DFT results

At the r2SCAN, at 300 K with vibrations level, monoclinic aluminum tantalum niobium oxide (Al4TaNb3O16) (space group P2, No. 3) shows a vibrationally corrected r²SCAN volume at room temperature of 10.13 Å^3/atom.

At the r2SCAN, at 300 K with vibrations level, K2NiF4-type Ba2O4Zr shows a vibrationally corrected r²SCAN volume at room temperature of 17.14 Å^3/atom. In experiments on it, the volume is 17.16 Å³/atom (diffraction).

According to r2SCAN, at 300 K with vibrations, hexagonal scandium bismuth telluride (Sc2BiTe) (space group P63/mmc, No. 194) has a vibrationally corrected r²SCAN volume at room temperature of 26.76 Å^3/atom.

At the r2SCAN, at 300 K with vibrations level, cubic lutetium indium carbide (Lu3InC) (space group Pm-3m, No. 221) shows a vibrationally corrected r²SCAN volume at room temperature of 21.69 Å^3/atom.